Ni$_{4}$PdPtFe$_{2}$ [Amm2], -1.5% uniaxial strain along [001] / GGA-PBEsol / magnetic moment per atom: 1.15 μB/atom
CrZn$_{2}$La$_{2}$O$_{7}$ [P$\bar{4}$2$_{1}$m] / r²SCAN / magnetic moment per atom: 0.17 μB/atom
Fe$_{4}$VHf [P6$_{3}$/mmc] / GGA-PBE / magnetic moment per atom: 0.81 μB/atom
Na3Mn2VO8 [P-3m1] / r²SCAN / magnetic moment per atom: 0.43 μB/atom
Fe$_{4}$AsPCl$_{2}$ [P4mm], +3% biaxial strain in the (001) plane, other dimensions held / PBE+D3(BJ) / magnetic moment per atom: 1.15 μB/atom
ReV$_{3}$S$_{8}$ [Pmm2] / PBE+D3(BJ) / magnetic moment per atom: 0.12 μB/atom
ZnFeO$_{2}$ [P4mm] / rVV10 / magnetic moment per atom: 0.78 μB/atom
L12 PtFe$_{3}$ [Pm$\bar{3}$m] / r²SCAN / magnetic moment per atom: 2.27 μB/atom; vs experiment: saturation moment per atom = 2.15 μB